DFT results

According to DFT (PBEsol), Ti2CGe MAX phase (P63/mmc, hexagonal) has a phonon-limited in-plane resistivity ρ_ab at room temperature of 14.96 μΩ·cm, a phonon contribution to the c-axis resistivity at room temperature of 19.01 μΩ·cm, an electron-phonon coupling strength λ of 0.324 and an electron MFP at room temperature of 8.739 nm. In experiments on Ti2CGe (P63/mmc), the resistivity is 30 μΩ cm (211 MAX phase, 300 K).
According to PBE0@PBE, Al2InSb2As (I-4m2, tetragonal) has a calculated lowest direct bandgap of 1.605 eV.
At the PET-MAD-S 1.6 (machine-learned potential) level, ZnHgS2 (P3m1, trigonal) shows a cell volume per atom of 22.7 Å3/atom.
At the r²SCAN+D4 level, Mg3Be (P63/mmc) (remark: doubtful: it includes the strain energy of another functional's geometry) shows a mixing enthalpy (reference states: Be and Mg, both in space group P63/mmc) of 235.0 meV/atom.
According to DFT (PBEsol), L12 InPt3 (Pm-3m, cubic) (-0.5% biaxial strain parallel to (001)) has a phonon-limited in-plane resistivity ρ_ab at room temperature of 19.29 μΩ·cm, a phonon contribution to the c-axis resistivity at room temperature of 20.20 μΩ·cm, an electron-phonon coupling strength λ of 0.390 and an electron MFP at room temperature of 5.801 nm.
At the DFT-LDA level, Sn2BaSb2 (P-3m1, trigonal) shows a cell volume per atom of 33.4 Å3/atom.
According to DFT (r2SCAN), TiAgS2 (P-3m1, trigonal) has a calculated electronic band gap of 0.00 eV.
At the DFT (PBEsol) level, HgMgSe2 (R3m, rhombohedral) shows a formation energy per atom of -0.70 eV per atom.
At the MACE-MPA-0 (machine-learned potential) level, rock-salt LaP (Fm-3m) (+1.5% uniaxial strain along [001]) shows an E_strain of 2.602 meV/atom and a uniaxial stress (tension positive) of 1.957 GPa.
According to r²SCAN0, HgMgSeTe (R3m, rhombohedral) has a calculated lowest direct bandgap of 1.922 eV.
According to DFT-LDA, diamond cubic elemental silicon (Fd-3m, cubic) has a cell volume per atom of 19.8 Å3/atom. As measured, Si (Fd-3m) has a volume of 20.02 Å³/atom (300 K, diffraction).
According to hybrid DFT (HSE06), zircon-type LuVO4 (I41/amd) has a calculated electronic band gap of 4.40 eV. When it is measured, the band gap is 3.87 eV (luminescence excitation spectra).
At the DFT (PBEsol) level, bcc elemental lithium (+1.6% biaxial strain parallel to (001)) shows a product of resistivity and electron mean free path in the ab plane of 9.388 10⁻¹⁶ Ω m², a ρ × λ parallel to the c axis of 9.259 10⁻¹⁶ Ω m², an E_strain of -0.343 meV/atom and a half-trace of the in-plane stress tensor (compression negative) of -0.085 GPa.
According to DFT-LDA, NiIr3 (P4/mmm) has a C13 of 267.1 GPa, a C33 of 480.0 GPa, a C44 of 246.6 GPa, an isotropic Poisson ratio (VRH) of 0.267, an isotropic aggregate V_P of 5.563 km/s and a polycrystalline transverse sound velocity of 3.136 km/s.
At the DFT (PBEsol) level, rock-salt calcium monosulfide (Fm-3m, cubic) (ε_[001] = +1%, uniaxial) shows a direction-averaged hole mass m_h (harmonic mean) of 0.475 m_e, a Voigt–Reuss–Hill shear modulus of 41.44 GPa, a modulus of elasticity (Hill average) of 101.0 GPa, an E_strain of 0.872 meV/atom and a uniaxial stress (tension positive) of 1.242 GPa.
According to DFT-LDA, α-copper(I) gallium oxide (+3.6% strain along the [0001] axis, no transverse cell relaxation) has an E_strain of 21.35 meV/atom and a uniaxial stress (tension positive) of 17.02 GPa.